Simulation summary

Q: What does r2SCAN+D3(BJ) give for a (001)-oriented surface of villiaumite (sodium fluoride) (9.0-Å-thick slab) (remark: doubtful: it includes the strain energy of another functional's geometry)?
A: The surface energy per unit area is 0.5 J m⁻².

Task: estimate the HSE06@PBE result for a (11-20)-oriented surface of MgZnTe2 [No. 156] (8.8-Å-thick slab).
Answer: calculated energy band gap 3.1 eV

Q: What does DFT-PBEsol give for CdMg3SeTe2S [No. 25]?
A: The formation energy per atom is -0.9 eV atom⁻¹.

Q: What does r2SCAN+D3(BJ) give for a neutral molybdenum vacancy (V_Mo) (next to 6 S) in MoWS3Se [No. 156] (supercell of 36 atoms) (remark: doubtful: the moment doesn't fit the electron count, so bands are partly filled on this k-mesh)?
A: The total spin magnetic moment of the cell is 1.362 Bohr magnetons and the max. atomic spin moment m_s is 0.153 Bohr magnetons.

In experiments on bulk BiPO4 (P21/c), the band gap is 3.92 eV (powder, diffuse reflectance).
Q: What does DFT-PBEsol give for a (001)-oriented surface of bismuth phosphate [No. 63] (7.2-Å-thick slab)?
A: The calculated energy band gap is 4.0 eV.

Q: What does LAK give for Sr5Al9 [R-3m] (remark: doubtful: it includes the strain energy of another functional's geometry)?
A: The formation energy per atom is -0.3 eV atom⁻¹.

Task: estimate the WC result for a (010)-oriented surface of LiCoF4 [No. 14] (7.2-Å-thick slab) (remark: not the ground state; doubtful: the gap is so narrow that the bands may be crossed or inverted).
Answer: calculated energy band gap 0.1 eV

Q: What does MEAM (force field) give for the (111) surface of PtCu3 [Pm-3m] (4.3 Å film)?
A: The surface energy per unit area is 1.4 J m⁻².